Computed values

PBE gives rutile vanadium dioxide a volume of 9.9 Å3/atom. Experimentally, VO2 (P42/mnm) has a volume of 9.77 Å³/atom (diffraction).

SevenNet-0 (machine-learned potential) predicts that La8O8TeSSe2 (C2/m) has a volume of 21.2 Å3/atom.

PET-OMat-S (machine-learned potential) predicts that MoTi3S8 (Cmmm) has a volume of 19.5 Å3/atom.

PBE gives Pb4O2SeTe (P2/m) a volume of 24.6 Å3/atom.

PBEsol gives ordered Si0.25Ge0.75O2 (C2) a volume of 14.7 Å3/atom.

PBE gives Hf2TiSiO8 (I-4m2) a volume of 11.6 Å3/atom.

PET-OMAD-S+D3(BJ) (machine-learned potential) predicts that PbSnI6 (R3) has a volume of 36.7 Å3/atom.

PBE predicts that zinc-blende Si0.5Ge0.5 (F-43m) has a volume of 22.1 Å3/atom.